First-principles data

Q: What does PBEsol give for MgCdBe₄Te₆ [No. 156]?
A: The Debye temperature Θ_D from the average sound velocity is 249.7 K.

Q: What does PBEsol give for Pb3CdTeS3 [Pmmm]?
A: The Debye temperature Θ_D from the average sound velocity is 208.5 K.

Q: What does PBEsol give for Y2SbTe [R3m]?
A: The Debye temperature Θ_D from the average sound velocity is 258.4 K.

Task: estimate the HSE06 result for Nb2CoSi2 [Immm].
Answer: Debye temperature Θ_D from the average sound velocity 617.0 K

Q: What does PET-OMAD-S+D3(BJ) (machine-learned potential) give for ordered Ga₀.₂Al₀.₈As [No. 119]?
A: The Debye temperature Θ_D from the average sound velocity is 351.9 K.

Q: What does EAM (force field) give for Pd3Pt5 [Amm2]?
A: The Debye temperature Θ_D from the average sound velocity is 251.9 K.

Q: What does LDA give for AgAlSiS₄ [No. 82]?
A: The Debye temperature Θ_D from the average sound velocity is 312.3 K.

Task: estimate the PBEsol result for Mg2ZnN2 [C2/m].
Answer: Debye temperature Θ_D from the average sound velocity 482.5 K

Task: estimate the PBEsol result for BaPdCuGa [No. 160].
Answer: Debye temperature Θ_D from the average sound velocity 207.9 K

Task: estimate the SevenNet-0 (machine-learned potential) result for Sn2Ge3Si3 [Amm2].
Answer: Debye temperature Θ_D from the average sound velocity 239.9 K

Task: estimate the PBEsol result for CsRbMg₂P₂ [No. 99].
Answer: Debye temperature Θ_D from the average sound velocity 253.0 K

Task: estimate the PBEsol result for YAsO₃ [No. 160].
Answer: Debye temperature Θ_D from the average sound velocity 296.6 K

Task: estimate the PBEsol result for Ta₃In [No. 123].
Answer: Debye temperature Θ_D from the average sound velocity 292.7 K

Q: What does PBEsol give for Sr₂TeH₂ [No. 139]?
A: The Debye temperature Θ_D from the average sound velocity is 268.8 K.

Q: What does PBEsol give for WCo₂Cu [No. 139]?
A: The Debye temperature Θ_D from the average sound velocity is 443.6 K.

Experimentally, CoTe2 (Pnnm) has a Debye temperature of 273.1 K (orthorhombic marcasite, single crystal, calorimetric, heat capacity).
Q: What does PBEsol give for CoTe₂ (cobalt ditelluride) [No. 58]?
A: The Debye temperature Θ_D from the average sound velocity is 295.4 K.

Task: estimate the PBEsol result for TiIrRhPb [I-4m2].
Answer: Debye temperature Θ_D from the average sound velocity 301.6 K

Q: What does PET-OMat-S (machine-learned potential) give for TlGa₃Te₄S₄ [No. 1]?
A: The Debye temperature Θ_D from the average sound velocity is 145.8 K.

Q: What does PBEsol give for NaCaP [No. 189]?
A: The Debye temperature Θ_D from the average sound velocity is 440.6 K.

Q: What does PBEsol give for LiNaGa2S4 [I-4]?
A: The Debye temperature Θ_D from the average sound velocity is 274.7 K.

Task: estimate the PBEsol result for TaPt [No. 123].
Answer: Debye temperature Θ_D from the average sound velocity 340.5 K

Q: What does PET-OMAD-S (machine-learned potential) give for La₂YInN [No. 123]?
A: The Debye temperature Θ_D from the average sound velocity is 254.4 K.

Q: What does PBEsol give for TiLiB [Cmcm]?
A: The Debye temperature Θ_D from the average sound velocity is 504.1 K.

Q: What does PET-MAD-S 1.6+D3(BJ) (machine-learned potential) give for In₅PAs₃Sb [No. 44]?
A: The Debye temperature Θ_D from the average sound velocity is 228.0 K.

Task: estimate the PBEsol result for Sr₄Au₂AsP [No. 10].
Answer: Debye temperature Θ_D from the average sound velocity 186.0 K

Q: What does PBEsol give for NiAg₃ [No. 123]?
A: The Debye temperature Θ_D from the average sound velocity is 265.2 K.

Task: estimate the vdW-DF2 result for Sr2AsCl [R-3m].
Answer: Debye temperature Θ_D from the average sound velocity 226.1 K

Task: estimate the PBEsol result for MoIr₅ [No. 65].
Answer: Debye temperature Θ_D from the average sound velocity 455.6 K

Task: estimate the PBEsol result for CaAgZn₂ [No. 160].
Answer: Debye temperature Θ_D from the average sound velocity 245.0 K

Task: estimate the PBEsol result for In₂B₂AsBi₃ [No. 5].
Answer: Debye temperature Θ_D from the average sound velocity 220.8 K

Q: What does GFN1-xTB (tight binding) give for TiB₃N₄ [No. 6]?
A: The Debye temperature Θ_D from the average sound velocity is 1025 K.

Q: What does LDA give for Ba₂SH₂ [No. 164]?
A: The Debye temperature Θ_D from the average sound velocity is 253.0 K.